DFT results

According to DFT-PBEsol, ordered AlAs0.5Sb0.5 (P-4m2, tetragonal) (-0.5% uniaxial strain parallel to [110]) has a V/N of 25.8 Å^3/atom.
At the DFT-PBEsol level, tetragonal TiPbO3 (+1% uniaxial strain parallel to [100]) shows a V/N of 12.6 Å^3/atom. Experimentally, unstrained TiPbO3 (P4mm) has a volume of 12.66 Å³/atom (90 K, diffraction).
According to DFT-r2SCAN, RbClF6 (R-3m) (remark: doubtful: two programs disagree under PBEsol) has a V/N of 15.7 Å^3/atom.
At the DFT-PBEsol level, Mg6CaSr2Sb6 (P-31m, trigonal) shows a V/N of 29.1 Å^3/atom.
At the DFT-PBEsol level, CdO (R3m, rhombohedral) shows a V/N of 16.1 Å^3/atom. When CdO (Fm-3m) is measured, the volume is 12.94 Å³/atom (diffraction).
According to DFT-HSE06, Al2GaZn2 (I4/mmm, tetragonal) has a V/N of 18.2 Å^3/atom.
According to DFT-r2SCAN, VAg3Se4 (P-43m, cubic) has a V/N of 29.2 Å^3/atom.
At the DFT-PBEsol level, Mg2Ge2PBi2As (C2, monoclinic) shows a V/N of 27.8 Å^3/atom.
According to DFT-PBEsol, ZrNiCuAl (P-6m2) has a V/N of 14.6 Å^3/atom.
At the MS0 level, Zr2YN3 (I4/mmm, tetragonal) shows a V/N of 12.8 Å^3/atom.
According to mBEEF, α-GeTe (R3m) (-0.8% biaxial strain in the (10-10) plane) has a V/N of 26.2 Å^3/atom. In the lab, unstrained GeTe (Fm-3m) shows a volume of 26.81 Å³/atom (diffraction).
According to vdW-DF-C09, CdMgRb2F6 (Fm-3m, cubic) has a V/N of 15.2 Å^3/atom.
According to PET-OMat-S+D3(BJ) (machine-learned potential), Cu2BeBr2Cl2 (Fmm2, orthorhombic) has a V/N of 21.0 Å^3/atom.
At the DFT-HSE06 level, Cd6Te4SSe (Cm, monoclinic) shows a V/N of 32.4 Å^3/atom.
According to PET-OMAD-S (machine-learned potential), PbCaSr2Te4 (P2/m, monoclinic) has a V/N of 34.3 Å^3/atom.
According to BEEF-vdW, RuTi3 (Fm-3m, cubic) has a V/N of 15.8 Å^3/atom.